Calculated properties

CaGe4O9 in #5 / HSE / computed direct gap Eg^dir: 5.18 eV / computed band gap with SOC: 5.18 eV / volumetric mass density: 4.63 g cm⁻³ / formation energy ΔEcp relative to the most competing phases: 23 meV atom⁻¹; vs measured: CaGe4O9 (hexagonal): density 4.61 g/cm³
Mg2Ru3O8 in C2/m / HSE / computed direct gap Eg^dir: 0.99 eV
BiAuSe in #29 / HSE / computed direct gap Eg^dir: 0.66 eV
BaAg2GeS4 in #121 / HSE / computed direct gap Eg^dir: 2.08 eV
Li2MgTiO4 in #119 / HSE / computed direct gap Eg^dir: 3.60 eV / volumetric mass density: 3.52 g cm⁻³ / formation energy ΔEcp relative to the most competing phases: 30 meV atom⁻¹
K2Mg3Ge5O14 in P-1, no spin / r²SCAN+U / computed direct gap Eg^dir: 3.47 eV
Cu2In2Se3S in C2 / r²SCANh / computed direct gap Eg^dir: 0.81 eV / volumetric mass density: 5.50 g cm⁻³ / formation energy ΔEcp relative to the most competing phases: 2 meV atom⁻¹; vs measured: CuInS0.5Se1.5 (alloy, I-42d): band gap 1.0 eV (film, spray pyrolysis)
Zn3MnS4 in #121 / r²SCAN+U / computed direct gap Eg^dir: 2.65 eV
Cu2ZnSiSe2S2 in #5 / HSE / computed direct gap Eg^dir: 2.46 eV / computed band gap with SOC: 2.43 eV
Ca2PdH4 in #62 / HSEsol / computed direct gap Eg^dir: 2.61 eV / computed band gap with SOC: 2.43 eV / volumetric mass density: 3.76 g cm⁻³ / formation energy ΔEcp relative to the most competing phases: 2 meV atom⁻¹
BiCdO3 in #146 / HSE / computed direct gap Eg^dir: 2.37 eV
RbCaAs in P63/mmc / HSE / computed direct gap Eg^dir: 1.56 eV
SrMg2P2 in P-3m1 / HSE / computed direct gap Eg^dir: 2.98 eV
Bi3GaS6 in #36 / HSE / computed direct gap Eg^dir: 2.16 eV / volumetric mass density: 5.94 g cm⁻³ / formation energy ΔEcp relative to the most competing phases: 37 meV atom⁻¹
CdSnO3 in Pnma / r²SCAN / computed direct gap Eg^dir: 1.62 eV; vs measured: band gap 3.0 eV (powder)
Hf2TiO6 in #136 / HSE / computed direct gap Eg^dir: 4.36 eV / computed band gap with SOC: 4.31 eV
InAl11O17 in #194 / HSE / computed direct gap Eg^dir: 4.80 eV / computed band gap with SOC: 4.72 eV / volumetric mass density: 3.67 g cm⁻³ / formation energy ΔEcp relative to the most competing phases: 29 meV atom⁻¹
NdPdBi in #216 / HSE (remark: 4f levels left out) / computed direct gap Eg^dir: 0.76 eV
Ba4P2O in #64 / HSE / computed direct gap Eg^dir: 1.59 eV
HgZnSeS in #160 / HSE06+D3 / computed direct gap Eg^dir: 1.28 eV / volumetric mass density: 6.66 g cm⁻³ / formation energy ΔEcp relative to the most competing phases: 67 meV atom⁻¹
HgCd2S3 in Cmc21 / HSE / computed direct gap Eg^dir: 1.61 eV
Ba4SnO6 in R-3c / r²SCAN / computed direct gap Eg^dir: 3.21 eV
CsSnS3 in #2 / HSE / computed direct gap Eg^dir: 2.87 eV; vs measured: band gap 2.44 eV (triclinic)
ferroelectric lithium metatantalate in #161 / HSE / computed direct gap Eg^dir: 5.46 eV; vs measured: smallest direct gap 4.9 eV (298 K)
ZrGeO4 (zirconium orthogermanate) in #88 / PBE0 / computed direct gap Eg^dir: 6.74 eV / volumetric mass density: 6.07 g cm⁻³ / formation energy ΔEcp relative to the most competing phases: -16 meV atom⁻¹
In2GeS in #122 / HSE / computed direct gap Eg^dir: 0.69 eV / computed band gap with SOC: 0.67 eV
AgZnInTe3 in #8 / HSE / computed direct gap Eg^dir: 0.97 eV / volumetric mass density: 5.73 g cm⁻³ / formation energy ΔEcp relative to the most competing phases: 15 meV atom⁻¹
HgZn3Te4 in I-42m / HSE / computed direct gap Eg^dir: 1.63 eV
RhBO3 in R-3c / HSE / computed direct gap Eg^dir: 3.27 eV
Cd3BeTe4 in #215 / HSEsol / computed direct gap Eg^dir: 2.07 eV / computed band gap with SOC: 1.77 eV / volumetric mass density: 5.82 g cm⁻³ / formation energy ΔEcp relative to the most competing phases: 32 meV atom⁻¹
Na3NiO3 in #2 / HSE / computed direct gap Eg^dir: 3.20 eV
Na2Mg(CO3)2 in #148 / HSE / computed direct gap Eg^dir: 6.67 eV